DFT results

crystal & space group & system & theory & remark & result & measured \\
\hline
GePrRu & P4/nmm, #129 & - & r²SCAN & 4f levels left out & computed bandgap 0.0 eV & - \\
Li3Sb2Y & P-3m1, #164 & H_i center & r2SCAN+rVV10 & - & binding energy Eb of one inserted H atom -1.05 eV; effective volume of one added hydrogen atom -1.0 Å3; difference in total cell magnetic moment (with minus without one interstitial H atom) 0.00 Bohr magnetons & - \\
O6ScY3 & Ibca, #73 & - & HSE06 & - & computed bandgap 5.8 eV & - \\
Cu2GeO3 & Cc, #9 & - & HSE06 & - & computed minimum direct band gap 1.70 eV; computed band gap including spin-orbit coupling 1.54 eV & - \\
La4O13Si4 & P-1, #2 & - & r²SCAN & - & bulk modulus B 89 GPa & - \\
AsFe3O12V2 & Cmcm, #63 & - & r2SCAN+U & - & shear modulus of elasticity 57 GPa; modulus of elasticity 143 GPa & - \\
NiTe3 (10-1) surface & C2/m, #12 & non-spin-polarized & r2SCAN+rVV10 & - & surface energy 0.3 J m-2 & - \\
BaPt4Y3 & Pmmn, #59 & - & PBEsol & - & bulk modulus B 63 GPa & - \\
CuO6UV & P2_1/c, #14 & - & r²SCAN & - & bulk modulus B 51 GPa & - \\
Li6Gd2UN6 & P-31m & U: 5, valence: 3 & r2SCAN+U, with Gd³⁺ and U = 5 eV & with that U on Gd alone & uppermost filled 4f level position calculated with r2SCAN + Hubbard U -5.9 eV; bottom of the unoccupied 4f states (r2SCAN+U) 5.7 eV & - \\
Li17N17Zr9 & P3m1, #156 & - & r²SCAN & - & magnetic moment 0.0 Bohr magnetons per atom & - \\
BaCuSi & P2_13, #198 & - & r²SCAN & - & magnetic moment 0.0 Bohr magnetons per atom & - \\
NaHf2B5 & R-3m & - & r²SCAN & - & bulk modulus B 111 GPa & - \\
Sc4V2O11 & P-1 & - & r2SCAN+U & - & magnetic moment 0.0 Bohr magnetons per atom & - \\
KNbSe2 & P6_3/mmc, #194 & - & G0W0 from r2SCAN (with r2SCAN's spin-orbit coupling added) & - & computed spin-orbit-corrected G0W0 minimum direct gap 1.39 eV; lowest direct bandgap relative to the fundamental bandgap (one-shot GW with spin-orbit interaction) 0.23 eV & - \\
Ag3O6PbZn2 & C2/m, #12 & V_O⁰ center & r²SCAN & - & change in net spin moment caused by a single vacancy 0.00 Bohr magnetons & - \\
As2Be2Ra & P-3m1, #164 & - & r²SCAN & - & magnetic moment 0.0 Bohr magnetons per atom & - \\
perovskite YTiO3 & Pnma & - & r2SCAN+U & - & mean atomic volume 12 Å³ per atom & volume = 11.55 Å³/atom (293 K, diffraction) \\
NiPd & R-3m, #166 & - & r²SCAN & - & mean atomic volume 13 Å³ per atom & - \\
TaNbC2 & R-3m & - & r2SCAN+rVV10 & - & magnetic moment 0.0 Bohr magnetons per atom & - \\
As7BiNd8O32 & P1, #1 & - & r²SCAN & - & formation energy -2.5 eV/atom & - \\
AsMg2P3Sn2 & C2, #5 & - & r2SCAN+rVV10 & - & formation energy -0.4 eV/atom & - \\
Gd7Cu16TaO32 & C2 & - & r2SCAN+U & - & bulk modulus B 174 GPa & - \\
PtHf3Ti12O32 & C2 & - & HSE06 & - & mean atomic volume 11 Å³ per atom & - \\